IrAgTe4 (iridium silver telluride) in P2/m (P = 1 GPa) was studied in r2SCAN+SOC, where its volume equals 26.7 Å³ per atom.

AgLaYAl intermetallic in F-43m was studied in HSE, where its volume equals 26.5 Å³ per atom.

Within GGA-PBEsol, Li2YLuS4 (lithium yttrium lutetium sulfide) in I-4m2 is found to have a volume of 19.3 Å³ per atom.

Within EAM (force field), Cu3Al5 intermetallic in Cmm2 is found to have a volume of 15.1 Å³ per atom.

Within rVV10, MnV2S6 (manganese vanadium sulfide) in C2/m is found to have a volume of 17.8 Å³ per atom.

Cd6STe5 in C222 was studied in PET-OMAD-S (machine-learned potential), where its volume equals 32.5 Å³ per atom.

Ga2AlBSb4 in P-42m was studied in PET-MAD-S 1.6 (machine-learned potential), where its volume equals 26.0 Å³ per atom.

Within MEAM (force field), L12 CrNi3 in Pm-3m is found to have a volume of 11.1 Å³ per atom.

Cd3Zn2Se2Te3 in R3m ((0001) plane strained biaxially by -1.5%) was studied in GGA-PBEsol, where its volume equals 28.6 Å³ per atom.

Within GGA-PBEsol, MgZn3O4 (magnesium zinc oxide) in Cmmm (-1.2% strain applied along the [100] axis) is found to have a volume of 9.6 Å³ per atom.

Within r²SCAN, magnesium telluride in R3m (P = 1 GPa) is found to have a volume of 32.9 Å³ per atom. As measured, MgTe (P63mc) at ambient pressure has a volume of 32.42 Å³/atom (diffraction).

SnGe2Pb2 in Cm was studied in r²SCAN, where its volume equals 32.2 Å³ per atom.